Simulation summary

Formula; Symmetry; Functional; Volume [Å³/atom]; expt.
monoclinic Pt₈Zn₂Sn; C2/m, #12; r²SCAN; 15; -
Mg3ZnV8O16; C2; r2SCAN+U; 11; -
tetragonal Ag₄SnSe₅; I4/m, #87; r²SCAN; 22; -
LaAu4Al8Si; P4mm; r²SCAN; 19; -
monoclinic CrRuIr₄; C2/m, #12; r²SCAN; 14; -
monoclinic Y₄AsPSe₂; P2/m, #10; r²SCAN; 24; -
triclinic KScGe₂Cl₈; P1̄, #2; r2SCAN+rVV10; 27; -
monoclinic AgTeSe₃; C2/m, #12; r2SCAN+rVV10; 25; -
Rb2InSb2; C2/m; r2SCAN+rVV10; 37; -
monoclinic Rb₃GdF₆; C2/m, #12; r²SCAN; 21; -
monoclinic SrAgGa; C2/m, #12; r²SCAN; 25; -
rhombohedral CuNiFe₂Cr₈S₁₆; R3m, #160; r²SCAN; 17; -
monoclinic Cs₂NpBr₄Cl₂; C2/m, #12; r2SCAN+rVV10; 35; -
rhombohedral Cs₂NaPu₃O₁₂; R3̄m, #166; r²SCAN; 18; -
trigonal La₃Sb₂Te; P3̄m1, #164; r2SCAN+rVV10; 34; -
orthorhombic Ca₂PdO₃; Immm, #71; r²SCAN; 13; -
Y5SnTe5; C2/m; r2SCAN+rVV10; 32; -
CsTm2Cu3Se5; Cmcm; r²SCAN; 23; volume = 23.43 Å³/atom (diffraction)
orthorhombic La₃CuO₂S₃; Pnma, #62; r²SCAN; 19; volume = 19.20 Å³/atom (diffraction)
TaTeSe; P3m1; r2SCAN+rVV10; 25; -
CoSbTe; P2/m; r²SCAN; 21; -
MgPuS2; P-3m1; r²SCAN; 20; -
monoclinic CoMnSeO₆; C2/c, #15; r2SCAN+U; 10; -
tetragonal YbCoGa₅; P4/mmm, #123; r²SCAN; 17; volume = 16.87 Å³/atom (298 K, diffraction)